{"formula": "Pd2Si", "sg": "P-62m", "case": "(10-10) surface plane, 11.2 Å slab", "xc": "GGA-PBE", "work function φ [eV]": 4.6, "observed": "Pd2Si (P-62m): work function 5.1 eV"}
{"formula": "ZrNi4As2", "sg": "P42/mnm", "case": "(001) surface, 5.6 Å film", "xc": "r²SCAN", "work function φ [eV]": 4.5}
{"formula": "LuOs2Si2", "sg": "I4/mmm", "case": "(100) surface, 4.1 Å film", "xc": "GGA-PBEsol", "work function φ [eV]": 4.7}
{"formula": "InGaSe2", "sg": "P4/mmm", "case": "(110) surface, 5.7 Å film", "xc": "GGA-PBEsol", "work function φ [eV]": 4.5}
{"formula": "CSi3", "sg": "P3m1", "case": "(11-20) surface, 11.8 Å film", "xc": "GGA-PBEsol", "work function φ [eV]": 4.6}
{"formula": "AlZr3", "sg": "Pm-3m", "case": "(111) surface plane, 10.1 Å slab", "xc": "r²SCAN", "work function φ [eV]": 4.1}
{"formula": "Fe6LiGe4", "sg": "R-3m", "case": "(0001) surface plane, 12.7 Å slab", "xc": "GGA-PBE", "remark": "not the ground state", "work function φ [eV]": 4.7}
{"formula": "Sn2ZnNa6", "sg": "C2/m", "case": "(010) surface plane, 8.1 Å slab", "xc": "GGA-PBEsol", "work function φ [eV]": 3.2}
{"formula": "TaS2", "case": "bromine-for-sulfur substitution in a sheet, in-plane biaxial strain ε = +1%, substitution fraction 1/24", "xc": "WC", "remark": "doubtful", "work function φ [eV]": 5.9}
{"formula": "CoMn", "sg": "R-3m", "case": "(10-10) surface, 5.6 Å film", "xc": "GGA-PBE", "remark": "doubtful", "work function φ [eV]": 4.0}
{"formula": "Bi2Sb2S3Te3", "case": "hafnium-for-antimony substitution (site 1 of 2) in a sheet, 1 in every 4 substituted", "xc": "GGA-PBE", "remark": "doubtful", "work function φ [eV]": 4.5}
{"formula": "ZrNiGe2", "sg": "Pmn21", "case": "(100) surface, 3.9 Å film", "xc": "GGA-PBE", "work function φ [eV]": 4.4}
{"formula": "PtRu", "sg": "P-6m2", "case": "(11-20) surface plane, 6.8 Å slab", "xc": "r²SCAN", "work function φ [eV]": 5.0}
{"formula": "TaNbN2", "case": "(10-10) film, about 10 Å thick, with P for the outermost N", "xc": "GGA-PBE", "work function φ [eV]": 5.0}
{"formula": "SnCu3", "sg": "P63/mmc", "case": "(0001) surface plane, 6.4 Å slab", "xc": "r²SCAN", "work function φ [eV]": 4.6}
{"formula": "MgHg2", "sg": "I4/mmm", "case": "(101) surface, 10.5 Å film", "xc": "PBE+D3(BJ)", "work function φ [eV]": 4.1}
{"formula": "Sn2S2SeTe", "case": "two-dimensional structure", "xc": "GGA-PBEsol", "remark": "doubtful", "work function φ [eV]": 5.1}
{"formula": "MoTiC2", "sg": "R-3m", "case": "(11-20) surface plane, 4.5 Å slab", "xc": "WC", "work function φ [eV]": 4.1}
{"formula": "NiSi", "sg": "Pmmn", "case": "(010) surface plane, 16.4 Å slab", "xc": "r²SCAN", "work function φ [eV]": 4.9, "observed": "NiSi (Pnma): work function 4.84 eV"}
{"formula": "PtVSSe3", "sg": "Pm", "case": "two-dimensional structure, 1 layer thick", "xc": "LDA", "remark": "doubtful", "work function φ [eV]": 4.9}
{"formula": "Ni2Co3Ru", "sg": "Pmmm", "case": "(110) surface plane, 8.1 Å slab", "xc": "r²SCAN", "remark": "doubtful", "work function φ [eV]": 5.1}
{"formula": "α-Sn", "case": "(111) surface plane, 15.1-Å-thick slab passivated with hydrogen", "xc": "optB88-vdW", "work function φ [eV]": 4.7}
{"formula": "PtGe2", "sg": "Pnnm", "case": "(100) surface plane, 5.8 Å slab", "xc": "GGA-PBEsol", "work function φ [eV]": 4.6}
{"formula": "NbSe2", "sg": "P63/mmc", "case": "two-dimensional structure, layer count 2", "xc": "LDA", "work function φ [eV]": 5.8, "observed": "NbSe2 (P63/mmc): work function 5.9 eV"}
{"formula": "ZrTiSi2", "sg": "P21/m", "case": "(010) surface, 7.4 Å film", "xc": "GGA-PBEsol", "work function φ [eV]": 3.8}
{"formula": "NbCo3", "sg": "P63/mmc", "case": "(0001) surface, 6.2 Å film", "xc": "RPBE", "work function φ [eV]": 4.8}
{"formula": "HfSnSe4", "case": "sheet", "xc": "r2SCAN+rVV10", "work function φ [eV]": 6.1}
{"formula": "H2CdO2", "case": "P substituting for O in a sheet, 25% P", "xc": "GGA-PBE", "remark": "doubtful", "work function φ [eV]": 2.6}
{"formula": "TiMo", "sg": "Cmmm", "case": "(100) surface, 11.1 Å film", "xc": "GGA-PBE", "work function φ [eV]": 3.7}
{"formula": "In3Ni2", "sg": "P-3m1", "case": "(0001) surface plane, 5.3 Å slab", "xc": "GGA-PBEsol", "work function φ [eV]": 4.5}
{"formula": "NbS2", "sg": "P42/mnm", "case": "(001) surface, 9.9 Å film", "xc": "GGA-PBEsol", "work function φ [eV]": 4.9}
{"formula": "B20 RuGe", "case": "(001) surface plane, 12.2 Å slab", "xc": "GGA-PBE", "work function φ [eV]": 4.6}